Computed values

Task: estimate the PBE result for B2 nickel monoaluminide.
Answer: lattice constant a 2.894 Å
In experiments on NiAl (Pm-3m), a = 2.88 Å (CsCl type, 298 K).

Task: estimate the r²SCAN+rVV10 result for hexagonal diiron phosphide (Fe2P) [P-62m, hexagonal].
Answer: magnetic moment 1.04 μB/atom
In experiments on Fe2P (P-62m), the net moment is 0.98 μB/atom (by magnetisation measurements, on a single crystal).

Task: estimate the r²SCAN result for cubic LaIn3 [Pm-3m, cubic].
Answer: longitudinal speed of sound 3.57 km/s, transverse speed of sound 1.99 km/s and Debye temperature 220 K
When LaIn3 (Pm-3m) is measured, the Debye temperature is 194 K (calorimetric, specific heat at 1.5-4.2 K).

Q: What does HSE06, corrected for spin-orbit coupling give for orthorhombic Pb4V2O4(Se2O5)(SeO3)4 [Fdd2, orthorhombic]?
A: The computed least direct gap is 3.74 eV.

Q: What does r²SCAN give for Mo2C [Pbcn]?
A: The lattice constant a is 4.730 Å, the lattice constant b is 6.061 Å and the lattice constant c is 5.216 Å.
In the lab, it shows a = 4.737, b = 6.032, c = 5.202 Å (powder XRD, on the paper's own axes).

Q: What does r²SCANh give for monoclinic CsCdInTe3 [C2/c, monoclinic] (on the r2SCAN+rVV10 structure)?
A: The computed band gap is 2.25 eV.
Experiment gives CsCdInTe3 (C2/c) a band gap of 1.78 eV (direct).

Task: estimate the r²SCAN+D4 result for α-calcium silicon nitride.
Answer: formation energy -1.49 eV/atom

Task: estimate the revPBE result for o-LuFeO3.
Answer: spin moment of Fe 3.58 μB
When LuFeO3 (P63cm) is measured, the ordered moment is 2.84 μB (for Fe, at 6 K, by neutron diffraction, on a bulk sol-gel sample).

Q: What does rev-vdW-DF2 give for Cs3Bi2Br9 [P-3m1]?
A: The lattice constant a is 7.927 Å and the lattice constant c is 9.841 Å.
In the lab, it shows a = 7.967, c = 9.842 Å (layered vacancy-ordered perovskite, 300 K, powder XRD).

Q: What does vdW-DF3-opt2 give for ZrW2O8 [P213]?
A: The elastic constant C33 is 146 GPa, the elastic constant C44 is 25.3 GPa and the elastic constant C66 is 25.3 GPa.
In the lab, ZrW2O8 (P213) shows a C44 of 27.4 GPa (alpha, cubic, 300 K, resonant ultrasound).

Task: estimate the LDA result for rock salt sodium fluoride [Fm-3m, cubic].
Answer: electronic permittivity 1.93
As measured, it has an electronic permittivity of 1.74 (rocksalt, long-wavelength electronic).

Q: What does PBEsol give for zircon-type lutetium orthovanadate [I4_1/amd, tetragonal] (remark: the highest of several in any direction)?
A: The LO phonon at Γ is 955 cm⁻¹.